DFT results

GaAuIn₂P₄ (No. 25), +1.2% biaxial strain in the (100) plane; PET-MAD-S 1.6 (machine-learned potential); mean atomic volume 23 Å³ per atom
B2 LaMg; PBEsol; mean atomic volume 30 Å³ per atom; vs experimental value: volume 31.29 Å³/atom (diffraction)
Ga3InAs4 (P3m1); GFN1-xTB (tight binding); mean atomic volume 24 Å³ per atom
In₄P₂AsSb (No. 25), +0.75% uniaxial strain along [010]; GFN1-xTB (tight binding); mean atomic volume 29 Å³ per atom
MoP (P-6m2), +1.2% biaxial strain in the (0001) plane; optB88-vdW; mean atomic volume 15 Å³ per atom; vs experimental value: unstrained MoP (P-6m2): volume 14.35 Å³/atom (diffraction)
LiAgSn2 (P-3m1), at 1 GPa; PBE; mean atomic volume 23 Å³ per atom
AuLiTe (No. 194); PET-MAD-S 1.6 (machine-learned potential); mean atomic volume 24 Å³ per atom
NiLiP (No. 62); PET-OMat-S (machine-learned potential); mean atomic volume 12 Å³ per atom
PdPtGeSi (No. 6), +1.6% uniaxial strain along [100]; r2SCAN; mean atomic volume 16 Å³ per atom
MgO (Fm-3m); PBEsol; mean atomic volume 9 Å³ per atom; vs experimental value: volume 9.34 Å³/atom (diffraction)
NbW₄C₅ (No. 139); PBE; mean atomic volume 11 Å³ per atom
beta-silicon nitride (No. 176), started as P63/m; SevenNet-0 (machine-learned potential); mean atomic volume 11 Å³ per atom; vs experimental value: volume 10.40 Å³/atom (295 K, diffraction)
MoW₂S₆ (No. 8), +2.4% biaxial strain in the (001) plane; PBE+D3(BJ); mean atomic volume 18 Å³ per atom
Te (C2/m); r2SCAN; mean atomic volume 33 Å³ per atom; vs experimental value: Te (P3221): volume 33.77 Å³/atom (diffraction)
SbS (No. 194); r2SCAN; mean atomic volume 23 Å³ per atom
VHf₂C₃ (No. 10); PET-OMat-S (machine-learned potential); mean atomic volume 11 Å³ per atom